Q: What does LDA give for CuTlAl [Fmmm, orthorhombic]?
A: The frequency of the lowest Γ-point optical mode (negative values denote imaginary frequencies) is 28.44 cm-1.

Task: estimate the AM05 result for CuSn [Pm3̄m, cubic].
Answer: mean density of states in a window of roughly ±0.2 eV centred on E_F 0.381 states/eV per atom and average Fermi velocity 12.79 10⁵ m/s

Q: What does PET-OMat-S (machine-learned potential) give for ordered Na₀.₅Li₀.₅NbO₃ [R3, rhombohedral] (under biaxial strain of -1.5% in the (112̄0) plane)?
A: The average volume per atom is 12 A^3/atom.

Q: What does WC give for Mg3ZnO4 [Cmmm] (-2.4% uniaxial strain along [010], other dimensions held) (remark: doubtful)?
A: The reciprocal of the direction-averaged inverse hole effective mass is 1.323 m_0.

Q: What does LDA give for ordered Zn₀.₈₇₅Hg₀.₁₂₅S [P3m1, trigonal]?
A: The average volume per atom is 20 A^3/atom.

Q: What does GW (G0W0 from PBE) give for ordered Sn₀.₅Ge₀.₅Te [Cm, monoclinic] (applied [001]–[010] shear of +2.4%)?
A: The theoretical min. direct gap is 0.380 eV.

Q: What does LDA give for fcc indium metal?
A: The average volume per atom is 25 A^3/atom.
Experiment gives In (I4/mmm) a volume of 26.14 Å³/atom (diffraction).

Q: What does PET-OMAD-S (machine-learned potential) give for Mg₂ZnO₃ [Immm, orthorhombic] (under biaxial strain of -1.6% in the (010) plane)?
A: The average volume per atom is 9 A^3/atom.

Q: What does PET-OMAD-S (machine-learned potential) give for ordered Ba₀.₅Sr₀.₅TiO₃ [Fm3̄m, cubic] (under biaxial strain of -3% in the (001) plane)?
A: The average volume per atom is 12 A^3/atom.

Task: estimate the r²SCAN+rVV10 result for Os2N3F3 [C2] (remark: doubtful: it includes the strain energy of another functional's geometry).
Answer: E_f -0.6 eV per atom

Task: estimate the PBE+D3(BJ) result for ordered MoS₀.₇₅Se₀.₇₅Te₀.₅ [P3m1, trigonal] (under biaxial strain of +0.8% in the (0001) plane).
Answer: average volume per atom 20 A^3/atom

Task: estimate the PET-MAD-S 1.6 (machine-learned potential) result for molybdenum diarsenide [C2/m, monoclinic].
Answer: average volume per atom 17 A^3/atom
In the lab, MoAs2 (C2) shows a volume of 16.77 Å³/atom (diffraction).